Calculated properties

GGA-PBEsol run on rhombohedral Al4C3, neutral C on the Al site (C_{Al}) (4-fold site), biaxially strained by -1.5% in the (0001) plane, cell of 28 atoms finished: average nearest-neighbor outward relaxation at the defect site = 0.007 Å, maximum host-atom displacement = 0.538 Å
GGA-PBEsol run on MgYLu in C2 finished: atomic volume = 27.3 Å³/atom
r2SCAN+D3(BJ) run on CsLiSO4 in P63, neutral S vacancy, 28-atom cell, from the pure elements (remark: doubtful: it includes the strain energy of another functional's geometry) finished: E_f = 14.16 eV
rev-vdW-DF2 run on zinc-blende GaSb, (110) surface, slab thickness = 10.8 Å finished: computed E_g (direct) = 0.564 eV; vs expt.: bulk GaSb (zinc blende, F-43m): band gap = 0.81 eV (0 K, temperature-dependent photoluminescence)
SevenNet-l3i5 (machine-learned potential) run on Na2ZnGeO4 in C2/m finished: lowest zone-center optical phonon frequency (negative if imaginary) = 139.0 cm⁻¹
revPBE run on C15 Ir2Ca in Fd-3m, Pt substituting for Ir (Pt_{Ir}), 1 in every 16 substituted (remark: doubtful: it includes the strain energy of another functional's geometry) finished: substitution energy = -0.84 eV
r²SCAN run on monoclinic ordered Ge0.5Sn0.5O2 in P2_1/c, (001) surface, slab thickness = 5.1 Å finished: computed bandgap = 1.61 eV
HSE run on monoclinic ordered H2Mg0.5Zn0.5O2 in C2/m, Cu substituting for Mg (Cu_{Mg}), 1 in every 4 substituted (remark: doubtful) finished: computed width of the largest electronic gap close to E_F = 4.170 eV
MACE-MPA-0 (machine-learned potential) run on monoclinic ordered W0.5Mo0.5S0.5Se1.5 in Cm, free-standing 2D crystal, layer count 1 (remark: doubtful: it includes the strain energy of another functional's geometry) finished: E_f = -0.67 eV atom⁻¹
GGA-PBEsol run on rhombohedral Mg2CaP2O8 in R3m (remark: doubtful) finished: hole effective mass m_h* harmonically averaged over directions = 2.482 m_0
GGA-PBE run on monoclinic ordered Sn0.5Ge0.5Te in Cm finished: atomic volume = 30.6 Å³/atom
GGA-PBEsol run on TiO2-II, (001) surface, slab thickness = 7.3 Å finished: valence band maximum below the vacuum level = 6.67 eV; vs expt.: TiO2 (P42/mnm): ionisation energy = 7.36 eV (single crystal, (001) face, photoelectron spectroscopy)
WC run on hexagonal ordered Ge1.5Si1.5N4 in P-6, neutral H interstitial (H_{i}), 28 atoms per supercell, pure elements as reference (remark: doubtful: it includes the strain energy of another functional's geometry) finished: E_f = 2.55 eV
DFT-LDA run on rhombohedral ordered GaP0.6As0.4 in R3m finished: computed bandgap = 0.61 eV; vs expt.: GaP0.6As0.4 (alloy, F-43m): band gap = 2.1 eV (300 K)
r²SCAN run on ZrTiN2 in P4/mmm, (110) surface, 4.4 Å film (remark: doubtful: it includes the strain energy of another functional's geometry) finished: surface energy per unit area = 1.50 J m⁻²
GGA-PBE run on orthorhombic MoW2 in Fmmm, (010) surface, slab thickness = 8.9 Å finished: D(E) averaged from about 0.2 eV below to about 0.2 eV above E_F = 0.772 states/eV per atom
r²SCAN run on cubic AgRb2SbCl6 in Fm-3m finished: atomic volume = 29.9 Å³/atom
GGA-PBE run on rock-salt LaSb, (001) surface, slab thickness = 9.8 Å finished: work function Φ = 3.70 eV
SevenNet-l3i5 (machine-learned potential) run on L12 Zn3Ti, (111) surface, slab thickness = 4.5 Å finished: surface energy per unit area = 1.18 J m⁻²
PET-MAD-S 1.6 (machine-learned potential) run on Mg3CdHg5Zn3S12 in P31m finished: E_f = -0.81 eV atom⁻¹
PBE+SOC run on orthorhombic SnPb in Pmma, (100) surface, slab thickness = 11.8 Å (remark: doubtful: it includes the strain energy of another functional's geometry) finished: surface energy per unit area = 0.42 J m⁻²
MACE-MPA-0 (machine-learned potential) run on Na6LiAgS4 in P-1, neutral Na vacancy (4-fold site), 24-atom cell, from the pure elements finished: E_f = 2.26 eV
GGA-PBE run on triclinic Ca8P2SbAsI4 in P-1 finished: density ρ = 3.550 g/cc, average nearest-neighbor distance = 3.011 Å, unit cell dimension a = 7.936 Å, b-axis length = 8.824 Å, lattice constant c = 8.843 Å, average distance between As and its 6 nearest neighbours = 2.941 Å
GGA-PBEsol run on NiSi in Pmmn, (010) surface, 6.5 Å film finished: density of states at the Fermi level = 0.322 states/eV per atom
GGA-PBE run on monoclinic SiO2 in Cc, (010) surface, slab thickness = 4.4 Å finished: surface energy per unit area = 0.53 J m⁻²; vs expt.: SiO2 (phase not stated): mean surface energy = 0.287 J/m²
GFN1-xTB (tight binding) run on orthorhombic ordered Si0.5Ge0.5 in Pmma, neutral Ge on the Si site (Ge_{Si}), cell size N_atoms = 32 finished: computed HOMO-LUMO energy gap ΔE_HL = 0.000 eV
SevenNet-0 (machine-learned potential) run on monoclinic ordered Ga0.6Al0.4As0.2Sb0.8 in Cm, (010) surface, slab thickness = 4.3 Å finished: surface energy per unit area = 0.33 J m⁻²
MEAM (force field) run on B2 AlNi in Pm-3m, (110) surface, slab thickness = 10.2 Å finished: surface energy per unit area = 1.65 J m⁻²
GGA-PBEsol run on YNbO4 in P21, (100) surface, 15.3 Å film finished: valence band maximum below the vacuum level = 6.84 eV
GGA-PBEsol run on 6R-CaSi2, As substituting for Si (As_{Si}) (site 1 of 2), 1 in every 16 substituted finished: D(E) averaged from about 0.4 eV below to about 0.4 eV above E_F = 0.226 states/eV per atom
DFT-LDA run on 3R-MoSSe, free-standing 2D crystal, 2-layer stack (remark: doubtful) finished: CBM effective mass = 0.54 m_0
rev-vdW-DF2 run on α-GeSe in Pnma, free-standing 2D crystal, 2-layer stack finished: cleavage energy = 0.50 J m⁻²